Crystal  Space group  Case  Functional  Remark  Result  measured
tetragonal carbon dioxide  P4$_2$/mnm  P = 6 GPa  PBEsol+D3(BJ)  -  lowest optical phonon at the zone centre (negative if imaginary) 160.1 cm⁻¹  -
rhombohedral ordered Mg$_{0.5}$Cd$_{0.5}$O  R3m  P = 2 GPa  SOGGA  -  computed smallest direct gap 0.661 eV  -
tetragonal V$_3$Mo$_2$Pd  P4/mmm  -  PET-MAD-S 1.6 (machine-learned potential)  -  volume 14.4 Å³/atom  -
tetragonal CdNbNi$_2$  P4/mmm  -  DFT (r2SCAN)  -  volume 14.4 Å³/atom  -
Mg2GeO4  Imma  -  GAM  -  volume 10.6 Å³/atom  Mg2GeO4 (Fd-3m): volume = 10.01 Å³/atom (diffraction)
monoclinic Sn$_3$Ge$_3$S$_2$Te$_4$  Cm  -  DFT (PBEsol)  doubtful: the cells may differ in a second way, such as a distortion that only some of them made, so their differences needn't come from the stated change  highest zone-centre vibration of the computed cell 196.9 cm⁻¹  -
cubic Sr$_3$YO  Pm$\bar{3}$m  -  hybrid DFT (HSE06)  -  energy of formation -0.73 eV/atom  -
PbNb2GaSb2  P-4m2  -  DFT-LDA  -  volume 20.1 Å³/atom  -